DFT results

[r2SCAN+U] Mg2VO4 [I4_1/amd]: E_f = -2.8 eV atom⁻¹
[DFT (r2SCAN)] NbS [P-6m2], (10-11) surface: specific surface energy = 1.1 J m-2
[derived from HSE06, and from the study of self-trapping (r2SCAN, with the carrier's self-interaction removed), with any spin-orbit correction] wollastonite-type calcium metagermanate: computed separation of the self-trapped hole level from the CBM (any SOC correction included in the gap) = 3.39 eV
[DFT (r2SCAN)] orthorhombic gadolinium orthoferrite: volume per atom = 11 A^3/atom; vs experimental value: volume = 11.50 Å³/atom (diffraction)
[G0W0 with spin-orbit coupling] SrTa4O11 [P6_322]: computed band-gap energy = 5.2 eV
[r2SCANh] Ru2Si3 [Pbcn]: computed band-gap energy = 1.1 eV; vs experimental value: band gap = 0.7 eV (orthorhombic, resistivity vs temperature)
[DD-RSH-CAM with spin-orbit coupling] NaInSi2O6 pyroxene: computed band-gap energy = 7.9 eV
[DFT (r2SCAN)] Ta5Nb2 [I4/mmm], (001) surface: work function = 3.6 eV